formula; symmetry; system; method; volume per atom [Å³/atom]; expt.
CuBi6Ag5Cs12Br36; C2/m; -; HSE06; 37.1; -
GeAs; P-6m2; -; vdW-DF-cx; 23.5; -
VInBa2O6; Fm-3m; -; r²SCAN; 13.4; -
ZrO3H2; P2_1/c; -; PBE0; 9.0; -
Sc3Ge6SbTe12; P-1; -; r2SCAN+rVV10; 29.0; -
Al2LiSiB3O10; P-1; -; r²SCAN; 7.8; -
Ta3AgLu12O28; P2; -; r2SCANh; 12.6; -
Mg2Ir4Hg2Al; I4/mmm; no spin; r²SCAN; 15.8; -
Mn2GeO6; P-31m; -; r²SCAN; 9.0; -
Cd26NaSe26At; F-43m; -; HSEsol; 28.4; -
TaZr2BaC2N2; R-3m; -; r²SCAN; 13.8; -
Y2CaSb2Te; I4/mmm; -; r2SCAN+rVV10; 30.3; -
ScLiSe2; R-3m; -; r²SCAN; 20.6; -
NaHTeOF6; P1; -; r2SCAN+rVV10; 14.0; -
In18GeSb6S35; Pm; -; HSEsol; 22.7; -
ZnSr2O2Cl2; I4/mmm; -; r²SCAN; 18.0; -
Pa3Th2Ho3O16; Im-3m; -; HSE06; 13.2; -
Ca4PBr5; C2/m; -; r2SCAN+rVV10; 29.9; -
CoCu3Ba2S4; C222; -; PBEsol; 18.0; -
Ag15CuBe8Ge8O32; I-4; -; HSE06; 11.8; -
TeSe4; Cc; -; r2SCAN+rVV10; 32.3; -
ScAlSe3; Pnma; -; r²SCAN; 26.3; -
Rb2MgB2O5; C2; -; r²SCAN; 17.2; -
Zn2Ni3Sc6; I4/mmm; -; r²SCAN; 17.5; -
Sr2Si3O8; P2_1/c; -; HSE06; 14.8; -
Li17MnTiTa17O36; Cm; -; r²SCAN; 9.5; -
YScZrPbB3N; P-6m2; -; r²SCAN; 14.2; -
Al2Pd2Mg; P4/mbm; -; r²SCAN; 15.7; -
AlGaSb2; P-4m2; -; r2SCAN+rVV10; 28.8; -
Ga7P7H3Cl3; C2/m; -; r2SCAN+rVV10; 19.9; -
AlScO3; R3c; -; LDA; 9.4; AlScO3 (Pnma): volume 9.30 Å³/atom (293 K, diffraction)
Cd2Ti2B3; P-3m1; -; r2SCAN+rVV10; 12.5; -